Simulation summary

Compound & Symmetry & System & Functional & Result & lab value \\
\hline
tetragonal Ba$_{2}$ZrPbO$_{6}$ & No. 123 & - & SevenNet-l3i5+D3(BJ) (machine-learned potential) & elastic stiffness constant C$_{44}$ 66.99 GPa & - \\
tetragonal LiMgBi & No. 129 & - & PET-OMat-S (machine-learned potential) & elastic stiffness constant C$_{44}$ 16.29 GPa & - \\
rhombohedral BiSbTe$_{3}$ & No. 160 & - & DFT-LDA & elastic stiffness constant C$_{44}$ 42.99 GPa & - \\
bct C & I4/mmm & - & GFN1-xTB (tight binding) & elastic stiffness constant C$_{44}$ 432.9 GPa; Poisson's ratio (Hill) 0.162; H$_{V}$ (empirical estimate) 64.89 GPa; polycrystalline longitudinal sound velocity 17.70 km/s; shear sound speed (polycrystalline) 11.23 km/s; Debye temperature Θ$_{D}$ from the average sound velocity 2040 K & C (cubic, Fd-3m): longitudinal speed of sound 18.2 km/s, transverse speed of sound 12.304 km/s (0 K); C (diamond, Fd-3m): Poisson's ratio 0.07 (CVD), Vickers hardness 10000 kgf/mm², or 98.067 GPa (natural), Debye temperature 2230 K \\
rhombohedral GeZrN$_{2}$ & No. 166 & - & DFT (PBE) & elastic stiffness constant C$_{44}$ 71.72 GPa; Poisson's ratio (Hill) 0.245; polycrystalline longitudinal sound velocity 6.770 km/s; shear sound speed (polycrystalline) 3.934 km/s; Debye temperature Θ$_{D}$ from the average sound velocity 551.3 K & - \\
trigonal TaNbN$_{2}$ & No. 164 & - & PET-OMAD-S (machine-learned potential) & elastic stiffness constant C$_{44}$ 201.3 GPa; Poisson's ratio (Hill) 0.254; polycrystalline longitudinal sound velocity 6.733 km/s; shear sound speed (polycrystalline) 3.869 km/s; Debye temperature Θ$_{D}$ from the average sound velocity 585.3 K & - \\
α-cristobalite GeO2 & P41212 & - & MACE-MPA-0 (machine-learned potential) & elastic stiffness constant C$_{44}$ 40.77 GPa; Poisson's ratio (Hill) 0.027; polycrystalline longitudinal sound velocity 3.747 km/s; shear sound speed (polycrystalline) 2.612 km/s; Debye temperature Θ$_{D}$ from the average sound velocity 334.6 K & GeO2 (amorphous): Poisson's ratio 0.192, longitudinal speed of sound 3.61 km/s (290 K), Debye temperature 309 K (low-temperature limit); GeO2 (rutile, P42/mnm): transverse speed of sound 4.9 km/s (298 K) \\
rhombohedral GaAl$_{5}$N$_{6}$ & No. 155 & - & MACE-MPA-0+D3(BJ) (machine-learned potential) & elastic stiffness constant C$_{44}$ 193.7 GPa; Poisson's ratio (Hill) 0.279; polycrystalline longitudinal sound velocity 9.764 km/s; shear sound speed (polycrystalline) 5.404 km/s; Debye temperature Θ$_{D}$ from the average sound velocity 834.6 K & - \\
beta-MoSi2 & P6222 & - & BLYP & elastic stiffness constant C$_{44}$ 119.1 GPa; Poisson's ratio (Hill) 0.209; polycrystalline longitudinal sound velocity 7.470 km/s; shear sound speed (polycrystalline) 4.530 km/s; Debye temperature Θ$_{D}$ from the average sound velocity 613.7 K & MoSi2 (I4/mmm): Poisson's ratio 0.15 (single crystal, ultrasonic pulse echo at room temperature), Debye temperature 759 K (single crystal, from elastic constants, from pulse-echo elastic constants at room temperature) \\
Al & Fm-3m & - & r²SCAN+D3(BJ) & elastic stiffness constant C$_{44}$ 53.88 GPa & C44 28.5 GPa (single crystal, 293 K, ultrasonic) \\
trigonal HfSi$_{3}$C$_{2}$Ge$_{2}$ & No. 156 & - & PET-MAD-S 1.6 (machine-learned potential) & elastic stiffness constant C$_{44}$ 20.93 GPa & - \\
hexagonal IrCu & No. 187 & - & SevenNet-0 (machine-learned potential) & elastic stiffness constant C$_{44}$ 56.28 GPa; Poisson's ratio (Hill) 0.380; polycrystalline longitudinal sound velocity 4.752 km/s; shear sound speed (polycrystalline) 2.090 km/s; Debye temperature Θ$_{D}$ from the average sound velocity 294.5 K & - \\
Cs2NiO2 & I4/mmm & - & DFT (PBEsol) & elastic stiffness constant C$_{44}$ 7.15 GPa; highest spin moment of any atom 1.181 Bohr magnetons; Poisson's ratio (Hill) 0.327; polycrystalline longitudinal sound velocity 2.904 km/s; shear sound speed (polycrystalline) 1.472 km/s; Debye temperature Θ$_{D}$ from the average sound velocity 167.2 K & - \\
tetragonal Cd$_{2}$SSe & No. 115 & - & CHGNet 0.3.0 (machine-learned potential) & elastic stiffness constant C$_{44}$ 14.27 GPa; Poisson's ratio (Hill) 0.424; polycrystalline longitudinal sound velocity 3.423 km/s; shear sound speed (polycrystalline) 1.244 km/s; Debye temperature Θ$_{D}$ from the average sound velocity 138.6 K & - \\
trigonal Al$_{3}$As$_{2}$Sb & No. 156 & - & PET-MAD-S 1.6 (machine-learned potential) & elastic stiffness constant C$_{44}$ 31.92 GPa; Poisson's ratio (Hill) 0.261; H$_{V}$ (empirical estimate) 5.247 GPa; polycrystalline longitudinal sound velocity 5.251 km/s; shear sound speed (polycrystalline) 2.986 km/s; Debye temperature Θ$_{D}$ from the average sound velocity 337.8 K & - \\
Pt & Fm-3m & - & LAK & elastic stiffness constant C$_{44}$ 35.06 GPa; Poisson's ratio (Hill) 0.424; polycrystalline longitudinal sound velocity 3.539 km/s; shear sound speed (polycrystalline) 1.283 km/s; Debye temperature Θ$_{D}$ from the average sound velocity 172.0 K & C44 77 GPa (fcc), Poisson's ratio 0.397 (fcc, 298 K, annealed), longitudinal speed of sound 4.075 km/s (298 K), transverse speed of sound 1.67 km/s (polycrystal, 293 K), Debye temperature 230 K (fcc) \\
rhombohedral IrCo$_{3}$Si$_{4}$ & No. 146 & - & GFN1-xTB (tight binding) & elastic stiffness constant C$_{44}$ 66.08 GPa; Poisson's ratio (Hill) 0.339; polycrystalline longitudinal sound velocity 5.594 km/s; shear sound speed (polycrystalline) 2.764 km/s; Debye temperature Θ$_{D}$ from the average sound velocity 399.4 K & - \\
CsHg4As3 & P4/mmm & - & PET-OMat-S (machine-learned potential) & elastic stiffness constant C$_{44}$ 6.48 GPa; Poisson's ratio (Hill) 0.352; polycrystalline longitudinal sound velocity 1.952 km/s; shear sound speed (polycrystalline) 0.933 km/s; Debye temperature Θ$_{D}$ from the average sound velocity 101.2 K & - \\
GePbC & P3m1 & - & MACE-MPA-0 (machine-learned potential) & elastic stiffness constant C$_{44}$ 2.82 GPa & - \\
rhombohedral SnSi$_{13}$ & No. 146 & on the lattice of GeSi13 & PET-OMAD-S (machine-learned potential) & elastic stiffness constant C$_{44}$ 40.97 GPa; Poisson's ratio (Hill) 0.293; polycrystalline longitudinal sound velocity 7.397 km/s; shear sound speed (polycrystalline) 4.006 km/s; Debye temperature Θ$_{D}$ from the average sound velocity 488.6 K & - \\
tetragonal Li$_{2}$Fe$_{2}$CS & No. 99 & - & MACE-MPA-0 (machine-learned potential) & elastic stiffness constant C$_{44}$ 20.47 GPa; Poisson's ratio (Hill) 0.240; polycrystalline longitudinal sound velocity 5.439 km/s; shear sound speed (polycrystalline) 3.182 km/s; Debye temperature Θ$_{D}$ from the average sound velocity 452.3 K & - \\
tetragonal PbGeSi$_{14}$ & No. 111 & - & DFT (PBE) & elastic stiffness constant C$_{44}$ 65.03 GPa & - \\
rhombohedral CrTiCN & No. 160 & - & PET-OMat-S (machine-learned potential) & elastic stiffness constant C$_{44}$ 84.14 GPa; Poisson's ratio (Hill) 0.291; polycrystalline longitudinal sound velocity 8.014 km/s; shear sound speed (polycrystalline) 4.351 km/s; Debye temperature Θ$_{D}$ from the average sound velocity 684.6 K & - \\
hexagonal LaPdIn & No. 189 & - & MACE-MPA-0 (machine-learned potential) & elastic stiffness constant C$_{44}$ 38.20 GPa; Poisson's ratio (Hill) 0.314; polycrystalline longitudinal sound velocity 3.541 km/s; shear sound speed (polycrystalline) 1.844 km/s; Debye temperature Θ$_{D}$ from the average sound velocity 211.2 K & Debye temperature 195 K (hexagonal ZrNiAl-type, ceramic, calorimetric, low-temperature specific heat) \\